Simulation summary

ZnMg3S4 [P-43m] / HSE06 / theoretical E_g: 4.31 eV
Sr2IrPtGa4 [#38] / PET-MAD-S 1.6 (machine-learned potential) / cell volume per atom: 21.7 Å^3/atom
potassium lutetium sulfide [#194] / HSE03 / CBM effective mass: 0.53 m0
Pb3STeSe [C2/m], +2.4% biaxial strain in the (100) plane / HSE06 (remark: doubtful) / hole effective mass m_h* harmonically averaged over directions: 0.154 m0
Mn6N [#162] / OFR2 (remark: doubtful: it includes the strain energy of another functional's geometry) / enthalpy of formation: -0.10 eV/atom
sulfur dioxide [#41] / TASK / theoretical E_g: 3.18 eV
Ta3C4 [Immm], on the lattice of Ta3B4 / BEEF-vdW (remark: doubtful: a control may not isolate what it is meant to, or may not be quite as described) / electronic DOS in a window of about ±0.2 eV centered on the Fermi energy: 0.410 states/eV per atom
Zr8In4GaSn3 [#139], on the lattice of Zr8In4Al3Ga / r2SCAN / nearest-neighbor distance averaged over all atoms: 3.035 Å / average of the 12 shortest interatomic distances from the Sn site: 3.050 Å
YGe3 [#63] / AM05 (remark: doubtful: it includes the strain energy of another functional's geometry) / enthalpy of formation: -0.52 eV/atom
C14H4Te12 [P-1] / HSE06+D3(BJ) / theoretical minimum vertical band gap: 1.073 eV
MgLa2CrO6 [R-3], -1.6% biaxial strain in the (0001) plane / MACE-MPA-0 (machine-learned potential) / cell volume per atom: 11.9 Å^3/atom
In2ZrCl6 [P-3m1], on the lattice of In2TiCl6 / HSE06 / theoretical minimum vertical band gap: 3.699 eV
ordered MnSe0.2Te0.8 [#119] / LDA (remark: not the ground state; doubtful: it includes the strain energy of another functional's geometry) / enthalpy of formation: 0.15 eV/atom
GaAl3P3Bi [#160] / HSE06 / theoretical E_g: 0.79 eV
V2PdAg [#123] / r2SCAN / mass density: 9.086 g/cc / nearest-neighbor distance averaged over all atoms: 2.661 Å / cell length a: 3.763 Å / cell length c: 4.080 Å / average of the 12 shortest interatomic distances from the Ag site: 2.737 Å
LuGeTe4 [Cmc21], at 1.5 GPa / vdW-DF-cx / electronic DOS in a window of about ±0.4 eV centered on the Fermi energy: 0.404 states/eV per atom
ZrRu2Si3 [#139] / vdW-DF-cx / electronic DOS in a window of about ±0.4 eV centered on the Fermi energy: 0.685 states/eV per atom
Ni [Fm-3m], +0.75% uniaxial strain along [111] / LDA / electronic DOS in a window of about ±0.2 eV centered on the Fermi energy: 1.766 states/eV per atom / average v_F: 2.709 10⁵ m/s / spin polarization ratio near the Fermi energy: -79.13 % / highest spin magnetic moment among all atomic sites: 0.604 Bohr magnetons; vs lab value: unstrained Ni (fcc, Fm-3m): ordered moment 0.6 μB (for Ni, 0 K, neutron diffraction)
BaFe2Ga5 [#71] / PBEsol / electronic DOS in a window of about ±0.2 eV centered on the Fermi energy: 0.762 states/eV per atom / spin polarization ratio near the Fermi energy: -27.90 % / G_VRH: 37.05 GPa / Hill Young's modulus E_H: 93.06 GPa / highest spin magnetic moment among all atomic sites: 1.021 Bohr magnetons / Poisson's ratio (Voigt–Reuss–Hill average): 0.256
Ca2ZnO3 [#71] / r2SCAN+D3(BJ) / CBM effective mass: 0.38 m0
Mg14Si5O24 [Pbam], +2% biaxial strain in the (001) plane, other dimensions held / HISS / theoretical E_g: 7.53 eV
Co3Zn4 [#166] / AM05 / spin polarization ratio near the Fermi energy: -59.38 % / highest spin magnetic moment among all atomic sites: 1.672 Bohr magnetons
LuPtSi [#109] / PBEsol / cell volume per atom: 18.9 Å^3/atom
BaZnGa2 [Cmcm] / HSE12s / cell volume per atom: 24.9 Å^3/atom
CoNiAl2 [#123] / RPA@PBEsol (remark: doubtful: it includes the strain energy of another functional's geometry) / enthalpy of formation: -0.53 eV/atom
Cd7BeS7Se [#160] / SevenNet-l3i5 (machine-learned potential) / compression modulus: 53 GPa
Ti2Ga [#63] / PBEsol / enthalpy of formation: -0.39 eV/atom; vs lab value: Ti2Ga (P63/mmc): formation enthalpy -0.4042 eV/atom (powder, 298 K, direct synthesis calorimetry)
U2Mo [#139] / PBEsol / electronic DOS in a window of about ±0.2 eV centered on the Fermi energy: 2.242 states/eV per atom / average v_F: 2.235 10⁵ m/s
LiZrPdIn [#129], on the lattice of LiZrNiIn / HSE06 / theoretical E_g: 0.00 eV
MnPtCu2 [#139], spins up-up-down / r2SCAN / electronic DOS in a window of about ±0.4 eV centered on the Fermi energy: 0.368 states/eV per atom / spin polarization ratio near the Fermi energy: -4.94 % / highest spin magnetic moment among all atomic sites: 4.032 Bohr magnetons / energy relative to the ferromagnetically initialized state: 77.78 meV per Mn atom
TiMnRu2 [P4/mmm] / r2SCAN / electronic DOS in a window of about ±0.2 eV centered on the Fermi energy: 0.463 states/eV per atom / average v_F: 4.463 10⁵ m/s / spin polarization ratio near the Fermi energy: 59.05 % / highest spin magnetic moment among all atomic sites: 3.435 Bohr magnetons
CuGa4AlTe8 [#111], +1.5% uniaxial strain along [001] / Hartree-Fock / median energy of optical transitions: 10.16 eV